According to LDA, body-centered cubic molybdenum has a volume of 15.1 Å³/atom. In the lab, it shows a volume of 15.57 Å³/atom (diffraction).
According to r2SCAN, tetragonal Zn2GeSiN4 in I-4 has a me* of 0.26 m_e.
At the LDA level, hexagonal molybdenum mononitride in P6_3/mmc (+1.5% uniaxial strain along [0001], other dimensions held) shows a DOS within ~0.2 eV of EF of 0.385 states/eV per atom, an energy difference ΔE with respect to the unstrained lattice of 5.771 meV/atom and a longitudinal stress in uniaxial tension (+) or compression (−) of 12.67 GPa.
At the LDA level, monoclinic KGaSSe in C2/m shows a me* of 0.20 m_e.
According to PBEsol, trigonal In2Ga2As3Sb in P3m1 has a polycrystalline shear modulus in the Voigt-Reuss-Hill approximation of 26.35 GPa, a Hill-averaged Young's modulus of 68.12 GPa, an elastic stiffness coefficient c11 of 89.28 GPa, an elastic stiffness coefficient c12 of 40.01 GPa, an elastic stiffness coefficient c13 of 28.93 GPa and an elastic stiffness coefficient c33 of 120.5 GPa.
According to PET-MAD-S 1.6 (machine-learned potential), tetragonal ordered Ba0.5Sr0.5Cl2 in P4/mmm (1 + 1 superlattice) has a volume of 30.6 Å³/atom.
According to BEEF-vdW, In3Te4 in R-3m (+1.5% uniaxial strain along [1-100], other dimensions held) has a DOS within ~0.2 eV of EF of 0.248 states/eV per atom, an energy difference ΔE with respect to the unstrained lattice of 1.273 meV/atom and a longitudinal stress in uniaxial tension (+) or compression (−) of 0.776 GPa.
At the LDA level, rhombohedral Sb2Se2Te in R3m (-3% uniaxial strain along [0001]) shows a volume of 27.1 Å³/atom. Experimentally, unstrained Sb2Se2Te (R3m) has a volume of 28.79 Å³/atom (diffraction).